[DFT-r2SCAN] Po2Ru in Pa-3: E_f = -0.04 eV atom⁻¹
[r2SCAN0] F4HoNa in P-1: E_f = -4.07 eV atom⁻¹; vs experiment: F4HoNa (alloy, P-6): formation enthalpy -3.987 eV/atom (298 K, oxide melt solution calorimetry)
[r2SCAN+U] F3LiMn in Cc: E_f = -3.02 eV atom⁻¹
[DFT-r2SCAN] Fe5Ni3 in Cmmm: E_f = -0.05 eV atom⁻¹
[DFT-r2SCAN] CsFe8Rb2Te8 in Immm: E_f = -0.42 eV atom⁻¹
[DFT-r2SCAN] Cu3S6Sc2Y in Pnma: E_f = -1.52 eV atom⁻¹
[PBE0] F5ISr in Cm: E_f = -2.52 eV atom⁻¹
[r2SCAN+rVV10] skippenite (Bi2Se2Te): E_f = -0.35 eV atom⁻¹; vs experiment: formation enthalpy -128 kJ/mol
[DFT-r2SCAN] C5Li in Cmmm: E_f = 0.00 eV atom⁻¹
[DFT-r2SCAN] Ir2Pt in P-3m1: E_f = 0.05 eV atom⁻¹
[r2SCAN+rVV10] GeTe in P6_3mc: E_f = -0.07 eV atom⁻¹; vs experiment: GeTe (R3m): formation enthalpy -7.8 kcal/mol (298 K)
[r2SCAN+rVV10] Ba2RuC18H18Cl6 in P-1: E_f = -0.50 eV atom⁻¹